DFT results

| Compound | Symmetry | Case | experimental value | Theory | Result |
|---|---|---|---|---|---|
| SnAu$_2$Gd$_2$ | P4$_2$/mnm | - | - | r2SCAN | B$_0$ 81 GPa |
| Sn$_2$PbS$_2$I$_2$ | C2/m | - | - | HSEsol | magnetic moment 0.00 μB per atom |
| V3AuN | Pm-3m | double counting: fixed, kelvin: 600 | - | PBEsol+DMFT at 600 K with a fixed double counting, paramagnetic | charge gap of the paramagnetic DMFT solution 0.0 eV; mass renormalisation factor within DMFT 1.5; γ$_{DMFT}$ per f.u. 23.8 mJ/(mol K²); maximum single-axis long-lived local moment of the paramagnetic phase from DMFT 0.5 μB; maximum DMFT instantaneous local moment √⟨m_z²⟩ 1.91 μB |
| Ta$_3$LiN$_4$ | Pnnm | - | - | r2SCAN | V/N 10.1 Å³/atom |
| NiK$_2$F$_5$ | P4/mmm | - | - | HSE06 | theoretical E$_g$ 3.56 eV |
| CsIClF$_3$ | Immm | - | - | r2SCAN+rVV10 | V/N 23.9 Å³/atom |
| K2SO4 | P-3m1 | - | - | PBE | magnetic moment 0.00 μB per atom |
| TlLiO$_2$ | R$\bar{3}$m | - | - | r2SCAN+rVV10 | magnetic moment 0.00 μB per atom |
| AgSrGe | P$\bar{6}$m2 | - | - | r2SCAN | V/N 24.9 Å³/atom |
| Cs2NaFe3O6 | C2 | - | - | r2SCAN | crystallographic density D$_x$ 4.45 g/cm3; cohesive energy 4.54 eV/atom |
| Li7SiF3 | P4/mmm | - | - | r2SCAN | crystallographic density D$_x$ 1.72 g/cm3; formation energy ΔE$_{cp}$ relative to the most competing phases 197 meV/atom; cohesive energy 3.31 eV/atom; density of states at the Fermi level 0.16 per eV per atom |
| Nb$_2$I$_7$Br | Cm | - | - | r2SCAN+D4 | formation energy from the elements -0.65 eV/atom |
| HoOCl | R-3m | - | - | r2SCAN+rVV10 | B$_0$ 45 GPa |
| Se | P3$_1$21 | - | Se (hexagonal selenium, P3121): band gap 1.8 eV (quoted experimental value) | HSE06 | theoretical E$_g$ 0.00 eV |
| IrPSe | P2$_1$/c | treated as non-magnetic | - | r2SCAN | theoretical E$_g$ 0.00 eV |
| Al$_2$PbO$_4$ | Cm | - | - | PBE | formation energy from the elements -2.43 eV/atom |